KV₂O₄(IO₃)₃ (Ima2) by revPBE+D3 => theoretical least direct gap 1.49 eV
Cr₂GaC (P6₃/mmc) by rVV10 (remark: in its own antiferromagnetic order) => magnetic moment 0.0 μB/atom
B2 MgAg (Pm-3m) by rev-vdW-DF2 => volume 18 Å³/atom [experimental value: volume = 17.64 Å³/atom (diffraction)]
Cr3Si (Pm-3n) by revTPSS => bulk modulus 270 GPa